{"formula": "lead(II) selenide", "sg": "Cmcm", "case": "under 2 GPa pressure", "xc": "GFN1-xTB (tight binding)", "remark": "doubtful: it relaxed to a cell whose proportions differ from the given one's by over 8%", "average volume per atom [A^3/atom]": 25.1, "expt.": "PbSe (Fm-3m) at ambient pressure: volume = 28.45 Å³/atom (120 K, diffraction)"}
{"formula": "alpha-tellurium(IV) oxide", "xc": "DFT (PBE)", "average volume per atom [A^3/atom]": 15.5, "expt.": "volume = 14.70 Å³/atom (diffraction)"}